Calculated properties

InN (P-6m2)
functional: vdW-DF2
mean atomic volume: 14.8 Å³/atom
measured: InN (P63mc): volume = 15.39 Å³/atom (diffraction)

In4BiSb3 (I4mm), at a pressure of 2 GPa
functional: r2SCAN-L
mean atomic volume: 28.5 Å³/atom

Al3N2As (P3m1)
functional: r2SCAN
mean atomic volume: 13.7 Å³/atom

Fe2P2O7 (C2/m)
functional: MACE-MPA-0 (machine-learned potential)
remark: doubtful: it relaxed to a cell whose proportions differ from the given one's by over 8%
mean atomic volume: 11.5 Å³/atom
measured: Fe2P2O7 (P21/c): volume = 11.11 Å³/atom (298 K, diffraction)

Ga2Al2BAs5 (R3m)
functional: PET-OMat-S+D3(BJ) (machine-learned potential)
mean atomic volume: 21.0 Å³/atom

InGaAl4P6 (P3m1)
functional: r2SCAN
mean atomic volume: 21.3 Å³/atom

La2PdCu (Amm2)
functional: HSE06
mean atomic volume: 26.0 Å³/atom

Y2Si (R-3m)
functional: PBEsol
mean atomic volume: 28.6 Å³/atom